DFT results

rev-vdW-DF2 run on MgCuS₂ (P4mm) (remark: doubtful) finished: average DOS within approximately ±0.4 eV of the Fermi level = 0.317 states/eV per atom
LDA run on Ni2SbTe2 (P63/mmc) finished: cell volume per atom = 20.0 Å3/atom [observed: volume = 20.63 Å³/atom (diffraction)]
LDA run on ZrMoSe₃Te (P3m1), -2.4% biaxial strain in the (0001) plane, other dimensions held finished: average DOS within approximately ±0.2 eV of the Fermi level = 0.541 states/eV per atom
r²SCAN run on ordered Hf₁.₅Zr₁.₅N₂O₃ (Cm) finished: cell volume per atom = 14.0 Å3/atom
PBE+D3(BJ) run on HgBrI (P4̄m2) finished: cell volume per atom = 36.5 Å3/atom
PET-MAD-S 1.6 (machine-learned potential) run on ordered Sn₀.₅Ge₀.₅ (R3m), +1% biaxial strain in the (0001) plane finished: cell volume per atom = 29.6 Å3/atom
PET-MAD-S 1.6+D3(BJ) (machine-learned potential) run on YGaAlN₃ (P3m1) finished: lowest zone-center optical phonon frequency (negative if imaginary) = 103.2 cm⁻¹
AM05 run on cubic Cu₃N, -3.6% uniaxial strain along [001], other dimensions held (remark: without LO-TO splitting) finished: highest optical phonon frequency at Γ = 830 cm⁻¹ [observed: Cu3N (cubic anti-ReO3, Pm-3m): highest zone-centre phonon = 629.1 cm⁻¹ (film, FTIR reflectivity and transmissivity)]
GGA-PBEsol run on fluorite-type CoSi₂ (Fm3̄m), -1.6% biaxial strain in the (001) plane finished: average DOS within approximately ±0.2 eV of the Fermi level = 0.336 states/eV per atom, average Fermi velocity = 7.490 10⁵ m/s, strain energy Es = 4.126 meV atom⁻¹, avg. in-plane stress (+ = tension) = -3.392 GPa
GGA-PBEsol run on GaBN₂ (P3m1) finished: stiffness matrix element C13 = 108.3 GPa, stiffness matrix element C33 = 688.3 GPa, stiffness matrix element C44 = 127.2 GPa, ν_VRH = 0.263, Vickers hardness (empirical model) = 20.86 GPa, isotropic aggregate VP = 9.034 km s⁻¹
PET-MAD-S 1.6 (machine-learned potential) run on GaTe, nanosheet, -1% biaxial strain in its plane finished: lowest zone-center optical phonon frequency (negative if imaginary) = 44.91 cm⁻¹
MS2 run on ZrSiO4 (P21212) (remark: doubtful: it includes the strain energy of another functional's geometry) finished: E_f = -3.01 eV/atom [observed: ZrSiO4 (phase not stated): formation enthalpy = -2023.8 kJ/mol (298 K)]
GGA-PBE run on ordered Cd₀.₅Zn₀.₅S (R3̄m), on the lattice of CdZnSe2 (remark: doubtful: the gap is so narrow that the bands may be crossed or inverted) finished: calculated lowest direct bandgap = 0.108 eV
GFN1-xTB (tight binding) run on AlB5P6 (P-62m), at 2 GPa finished: calculated band gap = 0.00 eV
vdW-DF run on LaAgLi (P6̄m2) finished: Debye temperature ΘD from the average sound velocity = 176.8 K
HSE06@PBE run on ordered MgSn₀.₅Si₀.₅N₂ (I4̄), -1.6% uniaxial strain along [001] finished: calculated lowest direct bandgap = 3.557 eV
LDA (VWN) run on ordered Cd₀.₅Hg₀.₅Se (P4/mmm) finished: calculated band gap = 0.00 eV
GGA-PBEsol run on CrNbCN (R3m) (remark: doubtful: it includes the strain energy of another functional's geometry) finished: E_f = -0.57 eV/atom
GGA-PBEsol run on perovskite Ti₃AlC finished: average DOS within approximately ±0.2 eV of the Fermi level = 0.581 states/eV per atom
rev-vdW-DF2 run on CdFeO₂ (P4/mmm) finished: average DOS within approximately ±0.2 eV of the Fermi level = 0.556 states/eV per atom, average Fermi velocity = 3.287 10⁵ m/s, spin polarisation in the vicinity of the Fermi level = -65.04 %, shear modulus (VRH average) = 45.06 GPa, E_VRH = 121.0 GPa, largest local magnetic moment (spin contribution) = 2.891 μB
GFN1-xTB (tight binding) run on wurtzite InP, -2% biaxial strain in the (0001) plane finished: cell volume per atom = 26.0 Å3/atom [observed: unstrained InP (F-43m): volume = 25.27 Å³/atom (diffraction)]
GGA-PBE run on Pb₃Hg₃S₂Se₄ (P4mm) finished: calculated band gap = 0.00 eV
PET-MAD-S 1.6 (machine-learned potential) run on ordered Hf₁.₅Ti₀.₅AlC (P3̄m1), P-3m1 order with 17% unlike pairs finished: shear modulus (VRH average) = 113.2 GPa, E_VRH = 264.3 GPa, highest Γ-point phonon frequency of the simulation cell = 623.7 cm⁻¹, energy relative to the ordered P3m1 structure = -0.457 meV atom⁻¹, ν_VRH = 0.168, isotropic aggregate VP = 5.705 km s⁻¹
r²SCAN run on VPtNi (Imm2) finished: average DOS within approximately ±0.2 eV of the Fermi level = 0.745 states/eV per atom, average Fermi velocity = 3.823 10⁵ m/s
MACE-MPA-0+D3(BJ) (machine-learned potential) run on ordered Mg₀.₅Zn₀.₅Al₂O₄ (F4̄3m), +3.6% biaxial strain in the (001) plane finished: strain energy Es = 18.49 meV atom⁻¹, avg. in-plane stress (+ = tension) = 8.181 GPa
GW (G₀W₀@PBE) run on tetragonal BaTiO₃ (P4mm), at 7.5 GPa finished: calculated band gap = 3.26 eV [observed: BaTiO3 (P4mm) at ambient pressure: band gap = 3.1 eV (single crystal)]
GW (G₀W₀@LDA) run on BiTeCl (P6₃mc), +1% biaxial strain in the (0001) plane finished: calculated band gap = 1.63 eV [observed: BiTeCl (P63mc): band gap = 0.77 eV (an absorption edge that doping may raise slightly, at 5 K, by infrared transmission, on thin flakes)]
GGA-PBEsol run on ordered Ga₀.₅Al₀.₅As₀.₅Sb₀.₅ (P3m1), -1% biaxial strain in the (0001) plane finished: lattice parameter a = 4.119 Å, c lattice constant = 6.897 Å, crystallographic density Dx = 4.808 g/cm^3, mean nearest-neighbor separation = 2.506 Å, shortest Al–neighbor distance in the first coordination shell = 2.495 Å, maximum first-shell bond length around aluminum = 2.667 Å
GGA-PBEsol run on ordered Zr₀.₅Ti₀.₅O₂ (Pmma), +0.75% uniaxial strain along [010] finished: maximum first-shell bond length around zirconium = 2.185 Å, mean strain normal to the load axis = -0.264 %
GGA-PBEsol run on VSn2S6, sheet finished: average DOS within approximately ±0.2 eV of the Fermi level = 0.401 states/eV per atom, spin polarisation in the vicinity of the Fermi level = 92.71 %, largest local magnetic moment (spin contribution) = 0.954 μB
WC run on Fe₂PtMn₉ (P4/mmm) finished: average DOS within approximately ±0.4 eV of the Fermi level = 1.417 states/eV per atom
PBE+U run on SrNi₂As₂O₈ (R3̄) finished: E_f = -1.93 eV/atom